DFT results

We ran DFT-r2SCAN on substitutional manganese on the iron site (Mn_Fe) in Pt9Rh2Fe [P4/mmm, tetragonal] (on 1 of 4 sublattice sites) and found that its electronic DOS in a window of about ±0.4 eV centered on the Fermi energy is 1.169 states/eV per atom, its spin polarisation in the vicinity of the Fermi level is -1.88 %, its total spin moment per cell is 26.61 μB and its maximum atom-resolved spin moment is 4.164 μB.
When the (11-20) surface of Pt2Al3 [P-3m1] (8.4 Å film) is calculated with DFT-HSE06 (remark: doubtful: it includes the strain energy of another functional's geometry), the surface energy per unit area is 1.56 J/m².
When substitutional tantalum on the titanium site (Ta_Ti) (3-fold site) in TiWC2 [P31m, trigonal] (on 1 of 9 sublattice sites) is calculated with DFT-PBEsol, the ΔE_sub is 0.02 eV.
When a (0 1 0)-oriented CuGe2P3 surface [Imm2, orthorhombic] (11.3 Å thick film) is calculated with r2SCAN+rVV10, the E_vac − EF is 4.97 eV.
When a (1 1 0)-oriented Al3CuNi4 surface [P4/mmm, tetragonal] (8.1 Å thick film) is calculated with DFT-HSE06, the E_vac − EF is 4.69 eV.
When the (11-20) surface of HgZn3S3Te [P3m1] (10.0 Å film) is calculated with DFT-r2SCAN, the calculated bandgap is 1.41 eV.
We ran DFT-HSE06 on ScMoO4F [C2/m] and found that its mean atomic volume is 17.2 A^3/atom.
We ran DFT-PBEsol on substitutional indium on the silicon site (In_Si) in MoCaSiO5 [C2/c, monoclinic] (on 1 of 4 sublattice sites) and found that its calculated width of the largest electronic gap close to EF is 1.891 eV and its calculated energy of the lowest unoccupied state relative to the highest occupied state is 0.000 eV.
When ZnScAlSnN4 [Pm] is calculated with LAK, the directionally averaged hole effective mass (harmonic mean) is 0.592 m0.
We ran PET-MAD-S 1.6+D3(BJ) (machine-learned potential) on the (10-10) surface of Ti2Si [P63/mmc] (15.2 Å film) and found that its surface energy per unit area is 2.74 J/m².
When a (0 1 0)-oriented Hg3S2Se surface [Cmc2_1, orthorhombic] (10.9 Å thick film) is calculated with BEEF-vdW (remark: doubtful: it includes the strain energy of another functional's geometry), the surface energy per unit area is 0.18 J/m².
We ran GAM on substitutional phosphorus on the nitrogen site (P_N) (next to 6 Zr) in ordered Hf0.25Zr0.75N [P4/mmm, tetragonal] (on 1 of 16 sublattice sites) and found that its electronic DOS in a window of about ±0.4 eV centered on the Fermi energy is 0.350 states/eV per atom.
When substitutional bromine on the selenium site (Br_Se) (next to 1 Cu and 3 Mn) in MnCuNaSe2 [Cm, monoclinic] (on 1 of 12 sublattice sites) is calculated with DFT (LDA), the total spin moment per cell is 1 μB and the maximum atom-resolved spin moment is 4.186 μB.
When the (110) surface of ScZrN2 [P4/mmm] (9.0 Å film) is calculated with r2SCAN+SOC, the surface energy per unit area is 1.50 J/m².
We ran r2SCAN-L on GaNi4Pt4 [I4/mmm, tetragonal] and found that its electronic DOS in a window of about ±0.2 eV centered on the Fermi energy is 0.935 states/eV per atom, its spin polarisation in the vicinity of the Fermi level is -32.87 % and its maximum atom-resolved spin moment is 0.554 μB.
We ran HSE12s on Al substituting for Pt in Pt2In3 [P-3m1] (1 in 12) and found that its electronic DOS in a window of about ±0.4 eV centered on the Fermi energy is 0.205 states/eV per atom.
We ran DFT-HSE06 on Ca2Ge3O8 [C2/m, monoclinic] and found that its calculated lowest direct bandgap is 5.410 eV.
When a (0 1 0)-oriented SnK2RbSb3 surface [Cm, monoclinic] (6.5 Å thick film) is calculated with DFT (LDA), the E_vac − EF is 2.87 eV.
We ran HLE16 on BiLi2NaO4 [Fmmm, orthorhombic] and found that its calculated bandgap is 1.04 eV.
When Hg4Mg2S2TeSe3 [Cm, monoclinic] is calculated with DFT (LDA) (remark: doubtful: it includes the strain energy of another functional's geometry), the ΔEf is -0.61 eV/atom.
When a (1 1 0)-oriented Zn4Ru surface [I4/m, tetragonal] (4.4 Å thick film) is calculated with HISS, the calculated bandgap is 0.00 eV.
We ran BEEF-vdW on Ni8BC3 [P422] (remark: doubtful: the cell and its end members may not have kept one structure) and found that its ΔH_mix relative to Ni2B (I4/mcm) and Ni2C (I4/mcm) is 4.013 meV per atom.
When a (1 0 0)-oriented MnBaAs2O8 surface [C2/m, monoclinic] (8.1 Å thick film) is calculated with PBEsol+DMFT (remark: not the ground state), the maximum PM-phase persistent d-shell moment is 2.664 μB and the largest instantaneous d-shell magnetic moment is 2.946 μB.
We ran DFT-HSE06 on a (0 1 0)-oriented PtSn4-type Sn4Ir surface (5.7 Å thick film) and found that its calculated bandgap is 0.00 eV. Measurements on bulk Sn4Ir (I41/acd) find a band gap of 0 eV (a metal, no gap).
We ran DFT-HSE06 on a neutral niobium vacancy (V_Nb) (4-fold site) in Nb5S2 [I4/mmm, tetragonal] (calculated in a cell of 35 atoms) and found that its electronic DOS in a window of about ±0.4 eV centered on the Fermi energy is 0.520 states/eV per atom.
When neutral copper in an interstitial position (Cu_i) in PbPtAsO6 [P312, trigonal] (calculated in a cell of 27 atoms) is calculated with DFT-PBEsol, the electronic DOS in a window of about ±0.4 eV centered on the Fermi energy is 0.328 states/eV per atom, the spin polarisation in the vicinity of the Fermi level is -11.64 %, the total spin moment per cell is 0.563 μB and the maximum atom-resolved spin moment is 0.274 μB.
We ran DFT-PBEsol on neutral hydrogen in an interstitial position (H_i) in YbP [Fm-3m, cubic] (calculated in a cell of 32 atoms) and found that its electronic DOS in a window of about ±0.4 eV centered on the Fermi energy is 4.823 states/eV per atom.
We ran DFT-PBEsol on the (110) surface of Co2PtCu2 [Immm] (4.2 Å film) and found that its calculated bandgap is 0.00 eV.
When a neutral copper-on-platinum antisite defect (Cu_Pt) in Zn3Cu3Pt2 [Pmmm, orthorhombic] (calculated in a cell of 32 atoms) is calculated with DFT-HSE06, the electronic DOS in a window of about ±0.4 eV centered on the Fermi energy is 0.260 states/eV per atom.
We ran MS-B86bl on a neutral Sr vacancy in SrFeRhAs2 [I-4m2] (25-atom cell) and found that its electronic DOS in a window of about ±0.4 eV centered on the Fermi energy is 0.438 states/eV per atom.
We ran PET-MAD-S 1.6 (machine-learned potential) on In4Ag2PdBa [R-3m, rhombohedral] and found that its bulk modulus K is 53 GPa.
When substitutional sulfur on the bromine site (S_Br) (site 2 of 2) in ZrFeBr6 [C2/m, monoclinic] (on 1 of 24 sublattice sites) is calculated with rVV10, the ΔE_sub is 1.48 eV.